Calculated properties

[r²SCAN+rVV10] Cl6HgIn2Na2 [C2/m]: volume = 29 Å³/atom
[r2SCAN] PdV3 [Cmmm]: volume = 14 Å³/atom; vs measured: PdV3 (Pm-3n): volume 13.96 Å³/atom (diffraction)
[r2SCAN] BiCsCuF6 [P1]: volume = 20 Å³/atom
[r2SCAN] Ga7La3Ni2 [R-3m]: volume = 19 Å³/atom
[r²SCAN+U] Ba2FeInO6 [Fm-3m]: volume = 13 Å³/atom
[r²SCAN+rVV10] Cs2Ga6Ge3S14 [P-3m1]: volume = 24 Å³/atom
[r²SCAN+rVV10] CrP2RbS6Se [C2]: volume = 24 Å³/atom
[r2SCAN] La2RuN3 [Immm]: volume = 16 Å³/atom
[r2SCAN] Sr3MgRh3 [Cmcm]: volume = 25 Å³/atom
[r2SCAN] PbTmCuSe3 [Pnma]: volume = 24 Å³/atom
[r2SCAN] AsRuSe [P21]: volume = 18 Å³/atom
[r²SCAN+rVV10] Hg5I2 [C2/m]: volume = 31 Å³/atom
[r²SCAN+U+rVV10] Br6KTiV [C2/c]: volume = 31 Å³/atom
[r2SCAN] HfRuZn11 [C2/m]: volume = 15 Å³/atom
[r²SCAN+rVV10] Br6LiPu2 [P-31m]: volume = 32 Å³/atom
[r2SCAN] Bi2Mg5Pt2 [Cmce]: volume = 22 Å³/atom
[r2SCAN] Pt4RhTa [C2/m]: volume = 15 Å³/atom
[r2SCAN] AuTiV [P4/nmm]: volume = 16 Å³/atom
[r2SCAN] AlFe [Cmmm]: volume = 13 Å³/atom; vs measured: AlFe (Pm-3m): volume 12.32 Å³/atom (diffraction)
[r²SCAN+rVV10] RbPuGeS4 [P-1]: volume = 26 Å³/atom
[r2SCAN] Pd6Ag5S [Immm]: volume = 16 Å³/atom
[r²SCAN+rVV10] Bi3OSr5 [I4/mcm]: volume = 33 Å³/atom
[r2SCAN] La2Pd6Si [Immm]: volume = 19 Å³/atom
[r2SCAN] AgAu2CaGa2 [P-3m1]: volume = 20 Å³/atom